GaAlBi2 [P-4m2], -1% uniaxial strain along [001]
functional: GGA-PBE
unit-cell edge length a: 4.581 Å
c-axis lattice parameter: 6.357 Å
ρ: 6.405 g/cm^3
mean nearest-neighbor separation: 2.787 Å
min. Bi–1NN distance: 2.786 Å
distance from bismuth to the furthest atom in its first coordination sphere: 2.790 Å

α-BiFeO3, biaxially strained by +0.75% in the (0001) plane
functional: r²SCAN
unit-cell edge length a: 5.616 Å
c-axis lattice parameter: 13.77 Å
ρ: 8.287 g/cm^3
mean nearest-neighbor separation: 2.018 Å
min. Bi–1NN distance: 2.281 Å
distance from bismuth to the furthest atom in its first coordination sphere: 2.515 Å
experimental value: unstrained BiFeO3 (rhombohedral R3c): density 8.33 g/cm³ (powder, X-ray density, XRD Rietveld); unstrained BiFeO3 (R3c): a = 5.575, c = 13.865 Å (polycrystal, 300 K, time-of-flight neutron diffraction)

Mn3NiN [P-4m2], +1.2% biaxial strain in the (001) plane
functional: GGA-PBEsol
unit-cell edge length a: 3.795 Å
c-axis lattice parameter: 3.699 Å
ρ: 7.405 g/cm^3
mean nearest-neighbor separation: 2.015 Å
min. Mn–1NN distance: 1.849 Å
distance from manganese to the furthest atom in its first coordination sphere: 1.901 Å

RuNiGeSi [P2_1/m, monoclinic], biaxially strained by +3% in the (010) plane
functional: GGA-PBE
unit-cell edge length a: 5.765 Å
cell length b: 3.004 Å
c-axis lattice parameter: 6.546 Å
ρ: 7.631 g/cm^3
mean nearest-neighbor separation: 2.418 Å
min. Ge–1NN distance: 2.483 Å

TaWMo2Si8 [Pmmm], +0.75% biaxial strain in the (100) plane
functional: r²SCAN
unit-cell edge length a: 3.198 Å
cell length b: 6.503 Å
c-axis lattice parameter: 7.963 Å
ρ: 7.836 g/cm^3
mean nearest-neighbor separation: 2.619 Å
min. Si–1NN distance: 2.588 Å

bct Sn [I4/mmm, tetragonal], biaxially strained by -1.2% in the (110) plane
functional: r²SCAN
unit-cell edge length a: 3.534 Å
c-axis lattice parameter: 4.325 Å
ρ: 7.300 g/cm^3
mean nearest-neighbor separation: 3.280 Å
min. Sn–1NN distance: 3.280 Å
distance from tin to the furthest atom in its first coordination sphere: 3.534 Å
experimental value: unstrained Sn (I4/mmm): a = 3.182, c = 5.831 Å (diffraction); unstrained Sn (β (white, body-centred tetragonal), I41/amd): density 7.29 g/cm³

MgMnGe [P4/nmm], -0.75% uniaxial strain along [001]
functional: GGA-PBE
unit-cell edge length a: 3.890 Å
c-axis lattice parameter: 6.463 Å
ρ: 5.158 g/cm^3
mean nearest-neighbor separation: 2.583 Å
min. Mn–1NN distance: 2.486 Å
distance from manganese to the furthest atom in its first coordination sphere: 2.890 Å
experimental value: unstrained MgMnGe (P4/nmm): a = 3.949 Å (powder, neutron diffraction at low temperature)

Fe2CoPd [Cmcm, orthorhombic]
functional: GGA-PBEsol
unit-cell edge length a: 5.768 Å
cell length b: 8.328 Å
c-axis lattice parameter: 4.038 Å
ρ: 9.488 g/cm^3
mean nearest-neighbor separation: 2.429 Å